Formula & Symmetry & System & Theory & Remark & Result & experiment \\
\hline
hafnium tungsten nitride (Hf4WN4) & I4/m, tetragonal & - & r²SCAN & - & calculated density 14.35 g/cc; E_compound − E_competing phases 196 meV/atom; E_coh 7.35 eV atom⁻¹; DOS(E_F) 0.14 per eV per atom & - \\
hafnium titanium nitride (HfTi5N5) & Cm, monoclinic & - & r²SCAN & - & calculated density 6.85 g/cc; E_compound − E_competing phases 20 meV/atom; E_coh 6.71 eV atom⁻¹; DOS(E_F) 0.44 per eV per atom & - \\
barium tin sulfide (BaSn2S3) & P21/m, monoclinic & - & r2SCAN+rVV10 & - & net magnetic moment μ 0.00 μ_B/atom & - \\
titanium tantalum carbide (Ti4TaC4) & C2/m, monoclinic & - & r²SCAN & - & atomic volume 11.5 Å^3/atom & - \\
nickel palladium silicide (Ni3PdSi4) & P21/m, monoclinic & - & r²SCAN & - & intrinsic resistivity at 300 K 14.1 μΩ-cm & - \\
lithium praseodymium iridium oxide (LiPr4IrO8) & Cmmm, orthorhombic & - & r²SCAN & 4f moments left out & net magnetic moment μ 0.00 μ_B/atom & - \\
Mg2In2Se4S & P-3m1 & (0001) surface & r²SCAN & - & specific surface energy 0.03 J/m2 & - \\
manganese aluminum carbide (Mn3AlC) & Pm-3m, cubic & - & PBEsol, Reuss's bound at 300 K & - & Reuss-averaged bulk modulus at 300 K (PBEsol) 223.2 GPa & - \\
intermetallic Pd4Au3 (001) & C2/m, monoclinic & - & r²SCAN & - & specific surface energy 1.60 J/m2 & - \\
LaNi2P2 & P4/nmm & - & r2SCAN, at 300 K with vibrations & - & V(300 K) from r2SCAN with phonon contributions 15.65 Å^3/atom & LaNi2P2 (I4/mmm): volume = 15.47 Å³/atom (diffraction) \\
ordered Cd0.2Zn0.8Te & I-4, tetragonal & - & r2SCAN+rVV10 & - & calculated density 5.74 g/cc; E_compound − E_competing phases 4 meV/atom; E_coh 2.58 eV atom⁻¹ & - \\
pyrochlore Gd2Ru2O7 (110) & - & - & r²SCAN & - & specific surface energy 1.41 J/m2 & - \\